- tetragonal GaAlP2 (space group P4/mmm, #123): SCAN average DOS within approximately ±0.4 eV of the Fermi level 0.378 states/eV per atom
- Ta2NbIr (space group Fm-3m), Pd substituting for Ir, 12.5% Pd: DFT-r2SCAN average DOS within approximately ±0.4 eV of the Fermi level 0.520 states/eV per atom
- tetragonal Ga2Nb3 (space group P4/mbm, #127): DFT (LDA) average DOS within approximately ±0.4 eV of the Fermi level 0.433 states/eV per atom
- Nb3Cr3Ga2 (space group R32): DFT-PBEsol (remark: doubtful) average DOS within approximately ±0.4 eV of the Fermi level 1.051 states/eV per atom
- rhombohedral CoSi2 (space group R-3m, #166), Pt-on-Co substitution (PtCo), 1-in-8 doping, with -1% equibiaxial strain parallel to (111): SCAN average DOS within approximately ±0.4 eV of the Fermi level 0.293 states/eV per atom
- trigonal Al2Ga2N3As (space group P3m1, #156), Cd-on-Ga substitution (CdGa) (4-fold site), substituted fraction x = 1/8: DFT-r2SCAN average DOS within approximately ±0.4 eV of the Fermi level 0.071 states/eV per atom
- cubic InNi2Mn (space group Fm-3m, #225): DFT-PBE average DOS within approximately ±0.4 eV of the Fermi level 0.699 states/eV per atom, spin polarization ratio near the Fermi energy -29.96 %, largest on-site spin moment 3.583 Bohr magnetons [lab value: ordered moment 3.7 μB (for Mn, 15 K, XMCD)]
- orthorhombic MoWC2 (space group Pmm2, #25): rSCAN average DOS within approximately ±0.4 eV of the Fermi level 0.173 states/eV per atom
- α-SnO (space group P4/nmm), N substituting for O, under +1.2% of biaxial strain in the (001) plane, 12.5% N: DFT (LDA) average DOS within approximately ±0.4 eV of the Fermi level 0.151 states/eV per atom
- hexagonal FeSe (space group P63/mmc), As substituting for Se, 6.25% As: DFT-PBE average DOS within approximately ±0.4 eV of the Fermi level 1.112 states/eV per atom, spin polarization ratio near the Fermi energy -43.66 %, M_tot per cell 36.68 Bohr magnetons, largest on-site spin moment 2.413 Bohr magnetons
- CaMnSi (space group P4/nmm): DFT-PBEsol average DOS within approximately ±0.4 eV of the Fermi level 0.747 states/eV per atom, spin polarization ratio near the Fermi energy -14.87 %, largest on-site spin moment 1.935 Bohr magnetons [lab value: ordered moment 2.84 μB (powder, for Mn, neutron diffraction)]
- B1 LaSe, neutral missing La atom (VLa), supercell of 32 atoms: DFT-PBE average DOS within approximately ±0.4 eV of the Fermi level 0.570 states/eV per atom
- Ti6CSi2 (space group P-62m): LAK average DOS within approximately ±0.4 eV of the Fermi level 0.437 states/eV per atom
- orthorhombic TiHf3C4 (space group Cmmm, #65): DFT-PBE average DOS within approximately ±0.4 eV of the Fermi level 0.156 states/eV per atom
- triclinic TaHfCN (space group P1, #1), Zr-on-Hf substitution (ZrHf) (site 2 of 3), substituted fraction x = 1/6: DFT-PBEsol average DOS within approximately ±0.4 eV of the Fermi level 0.256 states/eV per atom
- monoclinic Ge7C (space group Cm, #8), Al-on-Ge substitution (AlGe) (site 6 of 7), Al doping level: 7.14%: vdW-DF average DOS within approximately ±0.4 eV of the Fermi level 0.178 states/eV per atom
- trigonal CuTa2S4 (space group P3m1, #156): PBE+D3(BJ) (remark: doubtful) average DOS within approximately ±0.4 eV of the Fermi level 0.341 states/eV per atom
- NaCl-type AgF: PBE+rVV10L (remark: doubtful) average DOS within approximately ±0.4 eV of the Fermi level 0.171 states/eV per atom
- CuAl7 (space group P2/m), neutral Al vacancy (site 1 of 5), 32-atom cell: DFT (LDA) average DOS within approximately ±0.4 eV of the Fermi level 0.375 states/eV per atom
- orthorhombic GeSi3C3Sn (space group Pmm2, #25): PBE+D3(BJ) average DOS within approximately ±0.4 eV of the Fermi level 0.095 states/eV per atom
- tetragonal TeSe (space group P4/mmm, #123): DFT-PBE average DOS within approximately ±0.4 eV of the Fermi level 0.589 states/eV per atom
- HfSTe, Bi-on-Te substitution (BiTe) in a sheet, Bi doping level: 25%: RPBE average DOS within approximately ±0.4 eV of the Fermi level 0.312 states/eV per atom
- Nb4C4N (space group Cm): DFT (LDA) average DOS within approximately ±0.4 eV of the Fermi level 0.321 states/eV per atom
- NbMoW2Se8 (space group Pmm2): DFT (LDA) average DOS within approximately ±0.4 eV of the Fermi level 0.262 states/eV per atom, alloy formation enthalpy from the Pmm2 parent compounds NbMo3Se8 and NbW3Se8 -0.827 meV/atom
- cubic Al2FeO4 (space group Fd-3m, #227): DFT-PBEsol (remark: doubtful) average DOS within approximately ±0.4 eV of the Fermi level 0.395 states/eV per atom
- cubic Zn11Ir2 (space group I-43m, #217), Ru-on-Ir substitution (RuIr), substituted fraction x = 1/4: LAK (remark: doubtful) average DOS within approximately ±0.4 eV of the Fermi level 0.359 states/eV per atom
- cubic PbSnTa6 (space group Pm-3, #200), neutral Ta-on-Sn antisite defect (TaSn), supercell of 32 atoms: DFT-PBE (remark: doubtful: the average over energy may be far from the value at the Fermi level itself, and can even change the other way) average DOS within approximately ±0.4 eV of the Fermi level 0.855 states/eV per atom
- Cs4BaNa7 (space group P-3m1): DFT-PBEsol average DOS within approximately ±0.4 eV of the Fermi level 0.700 states/eV per atom, alloy formation enthalpy from the P63/mmc parent compounds CsBa2 and CsNa2 14.88 meV/atom
- orthorhombic NiPdGe (space group Pmn2_1, #31): DFT (LDA) average DOS within approximately ±0.4 eV of the Fermi level 0.399 states/eV per atom
- TaNbVN3 (space group P3m1): DFT-r2SCAN average DOS within approximately ±0.4 eV of the Fermi level 0.119 states/eV per atom
- monoclinic TiZr2HfSi4 (space group Pm, #6), Mo-on-Zr substitution (MoZr) (site 1 of 2), substituted fraction x = 1/8: DFT-r2SCAN average DOS within approximately ±0.4 eV of the Fermi level 0.352 states/eV per atom
- orthorhombic Nb3TaAsP3 (space group Pmm2, #25): DFT-PBE average DOS within approximately ±0.4 eV of the Fermi level 0.258 states/eV per atom